At the r²SCAN level, Mg3Ge2CN6 in No. 12 shows an electron effective mass m* of 0.48 mₑ.
At the r2SCAN+D3(BJ) level, Zr4P2Se3S in No. 6 (ε_[100] = -0.75%, uniaxial) shows an E_strained − E_unstrained of 0.547 meV atom⁻¹ and a σ (uniaxial, tension positive) of -1.084 GPa.
According to PBEsol, TiPtCu2 in No. 123 (remark: without LO-TO splitting) has an ω_max(Γ) of 245 1/cm.
According to rVV10, WSSe in No. 12 (remark: without LO-TO splitting) has an ω_max(Γ) of 347 1/cm. Measurements on WSSe (P3m1) find a highest zone-centre phonon of 422 cm⁻¹ (film, 1 layer, 10 K, Raman).
At the HISS level, CaCoS2O8 in No. 12 (remark: doubtful) shows a mh* (harmonic average over directions) of 5.667 mₑ.
At the r²SCAN level, Na3TaO4 in No. 12 shows a ⟨ε∞⟩ of 3.323 and a directionally averaged long-wavelength refractive index of 1.823.
According to LDA, CsAlTe2 in No. 140 has a mh* (harmonic average over directions) of 0.473 mₑ.
According to r²SCAN, Ti5Ru in No. 65 has a length of lattice vector a of 4.524 Å, a b lattice parameter of 13.94 Å, a cell length c of 3.093 Å, a calculated density of 5.798 g/cc and an average nearest-neighbor distance ⟨dNN⟩ of 2.658 Å.
According to PBEsol, Ce2TeH4 in No. 166 has a volume of 14.7 Å^3/atom.
At the PBEsol level, In4GaAs5 in No. 160 shows a calculated energy gap of 0.00 eV. Experimentally, In0.8Ga0.2As (alloy, zinc blende, F-43m) has a band gap of 0.52 eV (film, 300 K, photoluminescence).
At the vdW-DF3-opt2 level, Cs2Y2MgZnSe6 in No. 38 shows a volume of 30.0 Å^3/atom.
According to LDA (VWN), A15 Ta3Au has a calculated energy gap of 0.00 eV. Experiment gives Ta3Au (Pm-3n) a band gap of 0 eV (A15, a metal, no gap).